When LuCuGe (lutetium copper germanide) (space group P6₃mc) is calculated with r2SCAN, the V/N is 18 A^3/atom. When KMg₂As₂ (potassium magnesium arsenide) (space group I4/mmm) is calculated with r2SCAN, the V/N is 25 A^3/atom. When ZnMn2PN4 (space group I-42m) is calculated with r2SCAN, the V/N is 11 A^3/atom. We ran PBE on AuCu3-type YSn3 (space group Pm-3m) and found that its V/N is 26 A^3/atom. We ran r2SCAN on LuHgF3 (space group Pm-3m) and found that its V/N is 17 A^3/atom. We ran r²SCAN+rVV10 on TlYTe₂ (thallium yttrium telluride) (space group R3̄m) and found that its V/N is 34 A^3/atom. We ran r²SCAN+U on NiMnFeF₆ (nickel manganese iron fluoride) (space group Cm) and found that its V/N is 12 A^3/atom. When Na₇Sb₆S₁₃ (space group R3̄) is calculated with r²SCAN+rVV10, the V/N is 22 A^3/atom. We ran r2SCAN on the K-Cd-Bi compound K₂Cd₃Bi₄ (space group Cmce) and found that its V/N is 31 A^3/atom. When LiCoSO₃F₃ (space group P1̄) is calculated with r²SCAN+U, the V/N is 14 A^3/atom. We ran r²SCAN+rVV10 on plumboselite (Pb3O2(SeO3)) (space group Cmc21) and found that its V/N is 18 A^3/atom. In the lab, it shows a volume of 17.99 Å³/atom (296 K, diffraction). When RaCd₂As₂ (radium cadmium arsenide) (space group Pnma) is calculated with r²SCAN+rVV10, the V/N is 28 A^3/atom.